Calculated properties

bct Sn in I4/mmm by PET-OMat-S (machine-learned potential) -> C11 52.19 GPa, C12 57.69 GPa, C13 34.92 GPa, C33 57.14 GPa, C44 6.18 GPa
cubic niobium metal in Im-3m by SevenNet-0 (machine-learned potential) -> C11 211.6 GPa, C12 156.7 GPa, C44 -1.19 GPa; vs experimental value: C11 246.5 GPa (bcc), C12 134 GPa, C44 28.7 GPa (single crystal, 300 K)
rhombohedral Pb2Co3 in R-3m by EAM (force field) (remark: doubtful: it relaxed to a cell whose proportions differ from the given one's by over 8%) -> C11 104.9 GPa, C12 96.79 GPa, C13 69.67 GPa, C33 108.3 GPa, C44 16.71 GPa
tetragonal AgAuCa2Sb4 in P-4m2 by PET-OMat-S (machine-learned potential) -> C11 84.12 GPa, C12 29.82 GPa, C13 34.87 GPa, C33 63.62 GPa, C44 -33.58 GPa
RuNiSi in F-43m by PBEsol -> C11 220.7 GPa, C12 208.5 GPa, C44 -2.93 GPa
cubic SnHg2 in Fm-3m by PET-OMat-S (machine-learned potential) -> C11 42.75 GPa, C12 34.39 GPa, C44 0.24 GPa
rhombohedral V2CSi in R-3m by PET-OMat-S (machine-learned potential) -> C11 283.9 GPa, C12 116.9 GPa, C13 131.4 GPa, C33 326.9 GPa, C44 -3.41 GPa
rhombohedral CdSrO2 in R-3m by LDA -> C11 200.1 GPa, C12 106.7 GPa, C13 90.09 GPa, C33 181.3 GPa, C44 48.76 GPa
trigonal HgPbI4 in P3m1 by PET-OMat-S+D3(BJ) (machine-learned potential) -> C11 20.53 GPa, C12 20.24 GPa, C13 8.75 GPa, C33 20.21 GPa, C44 2.47 GPa
Nb3Ga in Pm-3m by PET-OMAD-S (machine-learned potential) (remark: doubtful: the cell is unstable against strain in DFT) -> C11 116.9 GPa, C12 158.8 GPa, C44 79.37 GPa
tetragonal NiCs3F5 in P4/mbm by MACE-MPA-0 (machine-learned potential) -> C11 23.95 GPa, C12 11.43 GPa, C13 10.22 GPa, C33 13.92 GPa, C44 -2.36 GPa
cubic disodium oxide in Pn-3m by PBE -> C11 26.88 GPa, C12 30.38 GPa, C44 14.24 GPa